Simulation summary

When K$_2$ZrO$_3$ (No. 62) is calculated with r2SCAN + spin-orbit coupling, the r2SCAN gap with the coupling is 4.37 eV. We ran r2SCAN + spin-orbit coupling on Ca$_4$PBr$_5$ (No. 12) and found that its r2SCAN gap with the coupling is 2.35 eV. We ran r2SCAN + spin-orbit coupling on Ba2CaSeO6 (Fm-3m) and found that its r2SCAN gap with the coupling is 3.07 eV. When Cs$_4$PdAs$_2$S$_8$ (No. 2) is calculated with r2SCAN + spin-orbit coupling, the r2SCAN gap with the coupling is 2.03 eV. We ran r2SCAN + spin-orbit coupling on Tl$_2$Ca$_3$O$_6$ (No. 55) and found that its r2SCAN gap with the coupling is 1.09 eV. We ran r2SCAN + spin-orbit coupling on PHF2 (P212121) and found that its r2SCAN gap with the coupling is 3.40 eV. When Pb$_5$Zr$_3$Ti$_2$O$_{15}$ (No. 8) is calculated with r2SCAN + spin-orbit coupling, the r2SCAN gap with the coupling is 2.96 eV. When SrPtBr$_4$ (No. 119) is calculated with r2SCAN + spin-orbit coupling, the r2SCAN gap with the coupling is 1.45 eV. When LiHBrCl (No. 8) is calculated with r2SCAN + spin-orbit coupling, the r2SCAN gap with the coupling is 5.54 eV. When C$_{12}$H$_{11}$ClN$_2$O (No. 4) is calculated with r2SCAN + spin-orbit coupling, the r2SCAN gap with the coupling is 3.33 eV. When Pb$_3$Bi$_2$Se$_2$S$_4$ (No. 166) is calculated with r2SCAN + spin-orbit coupling, the r2SCAN gap with the coupling is 0.16 eV. We ran r2SCAN + spin-orbit coupling on LiRh(SO$_4$)$_2$ (No. 12) and found that its r2SCAN gap with the coupling is 1.78 eV. When La2(SeO4)3 (C2/c) is calculated with r2SCAN + spin-orbit coupling, the r2SCAN gap with the coupling is 4.82 eV. When Ga$_4$Te$_3$ (No. 58) is calculated with r2SCAN + spin-orbit coupling, the r2SCAN gap with the coupling is 0.37 eV. We ran r2SCAN + spin-orbit coupling on CaLa$_2$HfO$_6$ (No. 146) and found that its r2SCAN gap with the coupling is 5.08 eV. When Te$_2$Se (No. 58) is calculated with r2SCAN + spin-orbit coupling, the r2SCAN gap with the coupling is 0.18 eV. Experiment gives Zn(IO3)2 (P21) a band gap of 3.9 eV (powder, optical absorption edge). When Zn(IO3)2 (P21) is calculated with r2SCAN + spin-orbit coupling, the r2SCAN gap with the coupling is 3.65 eV. When C$_9$H$_{13}$N$_3$O (No. 2) is calculated with r2SCAN + spin-orbit coupling, the r2SCAN gap with the coupling is 3.39 eV. We ran r2SCAN + spin-orbit coupling on C14H12ClNO3S (P-1) and found that its r2SCAN gap with the coupling is 3.73 eV. We ran r2SCAN + spin-orbit coupling on Ca$_2$VO$_3$(AsO$_4$) (No. 8) and found that its r2SCAN gap with the coupling is 3.97 eV. We ran r2SCAN + spin-orbit coupling on Tl$_2$GeBr$_4$ (No. 12) and found that its r2SCAN gap with the coupling is 1.74 eV. We ran r2SCAN + spin-orbit coupling on SrBi$_2$ZrO$_6$ (No. 146) and found that its r2SCAN gap with the coupling is 2.87 eV. We ran r2SCAN + spin-orbit coupling on Sc$_3$SeBr$_7$ (No. 156) and found that its r2SCAN gap with the coupling is 2.54 eV. We ran r2SCAN + spin-orbit coupling on NaCaGeBr$_5$ (No. 15) and found that its r2SCAN gap with the coupling is 3.44 eV. We ran r2SCAN + spin-orbit coupling on C$_9$H$_{14}$BrCl$_3$ (No. 2) and found that its r2SCAN gap with the coupling is 4.34 eV. We ran r2SCAN + spin-orbit coupling on Y$_2$ScN$_3$ (No. 164) and found that its r2SCAN gap with the coupling is 0.45 eV. We ran r2SCAN + spin-orbit coupling on Sr2MgS3 (Pnma) and found that its r2SCAN gap with the coupling is 2.99 eV. When Tl$_3$TiSb$_3$S$_8$ (No. 166) is calculated with r2SCAN + spin-orbit coupling, the r2SCAN gap with the coupling is 0.31 eV. We ran r2SCAN + spin-orbit coupling on Sr(AsF$_3$)(AsF$_6$)$_2$ (No. 19) and found that its r2SCAN gap with the coupling is 6.28 eV. We ran r2SCAN + spin-orbit coupling on CsGeH$_3$ (No. 62) and found that its r2SCAN gap with the coupling is 2.97 eV. We ran r2SCAN + spin-orbit coupling on CaCN$_2$ (No. 166) and found that its r2SCAN gap with the coupling is 3.98 eV. When RbK2AlF6 (P2_1/c) is calculated with r2SCAN + spin-orbit coupling, the r2SCAN gap with the coupling is 7.30 eV.